Computed values

mercuric molybdate (HgMoO4) in C2/c, (100) biaxial strain, ε = -2.4% / r2SCAN meta-GGA / total (electronic + ionic) dielectric constant: 12.3
GeSbTe3 in R3m, [1-100] axis strained by -2.4%, remaining dimensions unchanged / DFT-LDA / minimum optical phonon frequency ω_min at the Γ point (imaginary modes negative): 51.16 cm-1
MoNiCu in P-6m2 / RPA@r2SCAN (remark: doubtful: it includes the strain energy of another functional's geometry) / formation enthalpy: 0.06 eV atom⁻¹
Hf4AuGa in I422 / vdW-DF3-opt2 / formation enthalpy: -0.35 eV atom⁻¹
rock-salt cadmium monoxide, (001) biaxial strain, ε = -1.2% / BLYP (remark: without LO-TO splitting) / highest Γ-point phonon frequency: 257 cm-1 [experiment: unstrained CdO (rocksalt, Fm-3m): highest zone-centre phonon = 262 cm⁻¹ (infrared measurements)]
CrTiWN3 in P3m1 / optB88-vdW / N(E) within ~0.2 eV of EF: 0.457 states/eV per atom
BaSi6N8O in Imm2, pressurized to 9 GPa / r2SCAN meta-GGA (remark: without LO-TO splitting) / highest Γ-point phonon frequency: 1199 cm-1
W3Co in Pm-3n, in the V3Co lattice / SCAN / calculated E_gap: 0.00 eV
orthorhombic SiSe2 in Ibam, at 0.5 GPa / r2SCAN+D3(BJ) / length of lattice vector a: 5.858 Å / lattice constant c: 5.817 Å / theoretical density: 3.820 g cm⁻³ / average nearest-neighbor distance ⟨dNN⟩: 2.278 Å / minimum first-shell distance around Si: 2.278 Å / maximum first-shell bond length around silicon: 2.278 Å [experiment: SiSe2 (Ibam): a = 5.998, b = 9.669, c = 5.851 Å (diffraction, on the paper's own axes); SiSe2 (Ibam) at ambient pressure: density = 3.65 g/cm³]
SrCu2O3 in Cmmm, pressurized to 15 GPa / DFT (PBEsol) / N(E) within ~0.4 eV of EF: 0.292 states/eV per atom / maximum zone-centre phonon frequency ω_max of the modelled cell: 669.2 cm-1
Y2GaSi2 in P4/mbm / DFT (PBEsol) / V/N: 19.8 Å3/atom
rhombohedral barium titanium oxide in R3m, pressurized to 15 GPa / r2SCAN meta-GGA (remark: doubtful: two programs disagree under PBEsol) / minimum first-shell distance around Ti: 1.948 Å
PdCu3 in Pmm2 / revTPSS / N(E) within ~0.2 eV of EF: 0.321 states/eV per atom / mean magnitude of the group velocity on the Fermi surface: 7.134 10⁵ m/s
RuCuAl2 in Cm / optB86b-vdW / N(E) within ~0.2 eV of EF: 0.183 states/eV per atom / mean magnitude of the group velocity on the Fermi surface: 6.511 10⁵ m/s
ordered W0.75Mo0.25 in Ama2 / HISS+SOC / calculated E_gap: 0.00 eV
AuCuHgGeS4 in I-4, in the AuCuHgSiS4 lattice / DFT (PBEsol) (remark: without LO-TO splitting) / highest Γ-point phonon frequency: 372 cm-1